Calculated properties

When ordered Cd0.25Hg0.75Te in P-43m, no. 215 is calculated with PET-OMAD-S (machine-learned potential), the atomic volume is 34.5 Å³/atom. When Ag (Fm-3m) at ambient pressure is measured, the volume is 16.87 Å³/atom (diffraction). We ran PET-OMAD-S (machine-learned potential) on Ag (P = 1.5 GPa) and found that its atomic volume is 16.4 Å³/atom. We ran PET-OMAD-S (machine-learned potential) on ordered Rb0.25K0.75Br in Pm-3m, no. 221 and found that its atomic volume is 36.5 Å³/atom. As measured, Na2S (Fm-3m) has a volume of 23.39 Å³/atom (diffraction). We ran DFT (LDA) on antifluorite Na2S and found that its atomic volume is 22.0 Å³/atom.